First-principles data

* NaAg7(P2O7)4 [C2]: DFT (r2SCAN) volume 12.7 Å³ per atom
* triclinic V9Te8 [P1]: DFT (r2SCAN) volume 23.1 Å³ per atom
* hexagonal Al3Zr3C5 [P63/mmc]: DFT (r2SCAN) volume 12.2 Å³ per atom
* orthorhombic InCuBaS3 [Cmcm]: DFT (r2SCAN) volume 22.2 Å³ per atom
* monoclinic ZnK2Br3Cl [P21/m]: r2SCAN+rVV10 volume 30.8 Å³ per atom
* orthorhombic Al6Mn [Cmcm]: DFT (r2SCAN) volume 15.2 Å³ per atom
* tetragonal Zn2CdMgTe4 [I-4]: DFT (r2SCAN) volume 31.4 Å³ per atom
* Lu(SeO3)F [P21/c]: hybrid DFT (HSE06) volume 13.2 Å³ per atom
* orthorhombic TiAs4O12 [Pbcn]: DFT (r2SCAN) volume 15.9 Å³ per atom
* rhombohedral Ta11CrN12 [R32]: DFT (PBEsol) volume 10.4 Å³ per atom
* LiBaBS3 [P21/c]: DFT (r2SCAN) volume 21.6 Å³ per atom [measured: volume 21.44 Å³/atom (diffraction)]
* monoclinic Ga2Mn3O8 [C2/m]: DFT (r2SCAN) volume 11.3 Å³ per atom
* tetragonal Ir8YLuB8 [P-4m2]: DFT (r2SCAN) volume 11.9 Å³ per atom
* tetragonal SnZnCuAgTe4 [I-4]: hybrid DFT (HSE06) volume 30.6 Å³ per atom
* hexagonal Ti2Hf [P6/mmm]: revTPSS volume 18.5 Å³ per atom
* Heusler Ni2NbGa [Fm-3m]: r2SCAN+rVV10 volume 12.9 Å³ per atom
* tetragonal CuNa3O2 [P42/mnm]: DFT (r2SCAN) volume 16.7 Å³ per atom
* orthorhombic PdNd2O4 [Cmce]: DFT (r2SCAN) volume 14.5 Å³ per atom
* monoclinic BiLi3Br6 [C2/m]: r2SCAN+rVV10 volume 26.0 Å³ per atom
* monoclinic Sc4GeTe4 [C2/m]: r2SCAN+rVV10 volume 26.5 Å³ per atom
* CaNi2Sn [P63/mmc]: DFT (r2SCAN) volume 19.7 Å³ per atom
* orthorhombic Nd6P4Te [Cmcm]: DFT (r2SCAN) volume 28.0 Å³ per atom
* tetragonal LaAgOS (lanthanum silver oxysulfide) [P4/nmm]: DFT (r2SCAN) volume 18.8 Å³ per atom [measured: volume 18.74 Å³/atom (diffraction)]
* wurtz-kesterite SnZnLi2S4: r2SCAN+rVV10 volume 21.1 Å³ per atom